| compound | space group | method | remark | E_f [eV atom⁻¹] | lab value |
|---|---|---|---|---|---|
| Ca2NiSi2O7 | P-421m, tetragonal | PBE+U | - | -2.93 | - |
| TaNbMoP3 (tantalum niobium molybdenum phosphide) | R3, rhombohedral | SevenNet-0 (machine-learned potential) | - | -0.82 | - |
| Sn3Ge4Si3 | Cm, monoclinic | vdW-DF-C09 | - | 0.10 | - |
| NiPbS2 (nickel lead sulfide) | P-3m1, trigonal | RPBE | doubtful: it includes the strain energy of another functional's geometry | -0.11 | - |
| Ga2PSb | R-3m, rhombohedral | PET-OMat-S (machine-learned potential) | - | -0.01 | - |
| Ba3Zr2Te7 (barium zirconium telluride) | I4/mmm, tetragonal | LAK | doubtful: it includes the strain energy of another functional's geometry | -1.27 | - |
| PdIrGe (palladium iridium germanide) | P63/mmc, hexagonal | LDA | - | -0.11 | - |
| CsGaOSe | Pmm2 | GGA-PBEsol | - | -1.09 | - |
| HgCuSTe | P3m1 | LDA | - | -0.15 | - |
| LaBiSc2O6 (lanthanum bismuth scandium oxide) | I-42m, tetragonal | r²SCAN | doubtful: it includes the strain energy of another functional's geometry | -3.14 | - |
| MgHgS2 (magnesium mercury sulfide) | R3m, rhombohedral | r²SCAN+rVV10 | - | -0.80 | - |
| K2AgVTe4 (potassium silver vanadium telluride) | Fddd, orthorhombic | GGA-PBEsol | - | -0.53 | - |
| InFeSeTe | P3m1, trigonal | rev-vdW-DF2 | - | -0.11 | - |
| Zr3HfO8 (zirconium hafnium oxide) | P-43m, cubic | r²SCAN | - | -3.79 | - |
| HfSi3O8 | Fmm2, orthorhombic | GGA-PBEsol | - | -2.98 | - |
| Cs-Zn-Al compound CsZn2Al2 | I4/mmm, tetragonal | PBE+D3(BJ) | - | 0.28 | - |
| TiPtS2Se2 | Pm, monoclinic | r²SCAN+D3(BJ) | - | -0.91 | - |
| In4Sb3P | P-43m | PET-OMat-S (machine-learned potential) | - | -0.11 | - |
| TiBiCo2O6 (titanium bismuth cobalt oxide) | R3, rhombohedral | GGA-PBE | doubtful: it includes the strain energy of another functional's geometry | -1.50 | - |
| Sm-Mn-Ni compound Sm2Mn2Ni15 | R-3m, rhombohedral | GGA-PBE | - | -0.20 | - |
| Sn2CSi | P3m1, trigonal | GGA-PBE | - | 0.62 | - |
| GePb7 | P-43m, cubic | PET-OMAD-S (machine-learned potential) | - | 0.27 | - |
| Mn-Fe-Co-In compound MnFeCoIn | F-43m, cubic | GGA-PBEsol | - | 0.19 | - |
| GeBi4Te7 | P-3m1, trigonal | rev-vdW-DF2 | - | -0.21 | formation enthalpy = -191 kJ/mol (quantitative DTA) |